{"compound": "chalcopyrite AgAlSe2", "space_group": "I-42d", "method": "HSE06", "calculated widest DOS gap near the Fermi level E_F [eV]": 2.317, "calculated energy of the lowest unoccupied state relative to the highest occupied state [eV]": 2.317, "experimental value": "band gap 2.55 eV (chalcopyrite)"}
{"compound": "β-Al2TiO5", "space_group": "Cmcm", "system": "Ru substituting for Ti, 25% Ru", "method": "HSE06", "calculated widest DOS gap near the Fermi level E_F [eV]": 2.096, "calculated energy of the lowest unoccupied state relative to the highest occupied state [eV]": 2.096, "total spin magnetic moment of the cell [μ_B]": 2}
{"compound": "ScVO4", "space_group": "C2/c", "system": "In substituting for V, 1 in 4", "method": "HSE06", "calculated widest DOS gap near the Fermi level E_F [eV]": 2.347, "calculated energy of the lowest unoccupied state relative to the highest occupied state [eV]": 2.347, "total spin magnetic moment of the cell [μ_B]": 2, "largest local magnetic moment (spin contribution) [μ_B]": 0.728, "experimental value": "undoped ScVO4 (I41/amd): optical gap 3.49 eV (77 K, lowest band of the luminescence excitation spectrum)"}
{"compound": "CuNb2O6", "space_group": "P-1", "system": "Cu-site Au, sublattice concentration 1/4", "method": "HISS", "remark": "not the ground state; doubtful", "calculated widest DOS gap near the Fermi level E_F [eV]": 2.924, "experimental value": "undoped CuNb2O6 (phase not stated): band gap 1.9 eV"}